Simulation summary

Crystal, Symmetry, Method, Cell volume per atom [Å³/atom], experiment
TaPt3, P21/m, optB88-vdW, 16.0, volume = 15.35 Å³/atom (diffraction)